Simulation summary

compound & symmetry & case & method & remark & cell volume per atom [Å³/atom] & observed \\
\hline
MgZn2S2Se & P3m1 & -0.5% biaxial strain in the (0001) plane & PBEsol & - & 21.2 & - \\
GeBiSe3 & No. 148 & - & r²SCAN+D3(BJ) & - & 27.8 & - \\
Sr3Cu2Mg2P4 & P-3m1 & - & OFR2 & - & 21.3 & - \\
Hg4SeS2Te & No. 6 & - & SevenNet-l3i5+D3(BJ) (machine-learned potential) & - & 28.4 & - \\
La2Te2S & No. 166 & - & vdW-DF-C09 & - & 33.5 & - \\
ZrCo2As2 & No. 139 & - & HSE06 & - & 14.4 & - \\
Cs2SeI4 & I4/mmm & - & r2SCAN & - & 52.8 & - \\
PtAg2 & I4/mmm & - & PET-MAD-S 1.6 (machine-learned potential) & - & 16.6 & - \\
La4Pd3O8 & I4/mmm & +0.8% biaxial strain in the (001) plane & r2SCAN & - & 14.8 & - \\
SrAuAs & No. 194 & - & PBEsol & - & 24.0 & - \\
AuInTe2 & No. 1 & - & r²SCAN+SOC & - & 32.5 & - \\
InBr & Cmcm & - & LDA & - & 29.1 & volume 32.67 Å³/atom (diffraction) \\
Zn5OSe4 & No. 119 & - & r2SCAN & - & 20.0 & - \\
Mg2CdZnSe4 & No. 160 & - & HSE06 & - & 26.2 & - \\
BeCu2SnSeS3 & No. 1 & - & rev-vdW-DF2 & - & 19.3 & - \\
MgCd3Te4 & No. 156 & - & LDA & - & 32.9 & - \\
InAl4N2P3 & No. 160 & - & r2SCAN & - & 17.2 & - \\
Hg2Zn4S5Se & No. 160 & (0001) in-plane biaxial strain of +2% & LDA & - & 21.6 & - \\
InGaI6 & No. 5 & - & r²SCAN+D3(BJ) & - & 38.0 & - \\
Ga4Bi3As & No. 160 & - & r2SCAN & - & 29.7 & - \\
CoCuIn2 & Imm2 & - & r2SCAN & doubtful & 17.3 & - \\
wurtzite cadmium telluride & No. 186 & uniaxially strained by +1% along [0001] & PBEsol & - & 34.4 & unstrained CdTe (F-43m): volume 34.01 Å³/atom (diffraction) \\
Zn4CuSi & No. 123 & - & PBEsol & - & 15.6 & - \\
BeCdSe2 & Pmc21 & - & HSE06 & - & 22.4 & - \\
Ruddlesden-Popper Ba2SnO4 & I4/mmm & - & r2SCAN & - & 16.5 & volume 16.17 Å³/atom (diffraction) \\
Cd2STe & No. 31 & under 2 GPa & r²SCAN+D3(BJ)+SOC & - & 28.3 & - \\
V2GeN & No. 194 & - & r²SCAN+SOC & - & 11.6 & - \\
ZrAl & No. 62 & - & r²SCAN+SOC & - & 19.4 & - \\
B2 PdIn & - & - & LDA & - & 16.6 & - \\
IrAlO4 & No. 109 & - & rev-vdW-DF2 & - & 9.9 & - \\
CdHg2In3Sb3Se3 & Cm & - & r²SCAN+rVV10 & - & 31.9 & - \\
TaPd & No. 123 & - & PBEsol & - & 15.8 & - \\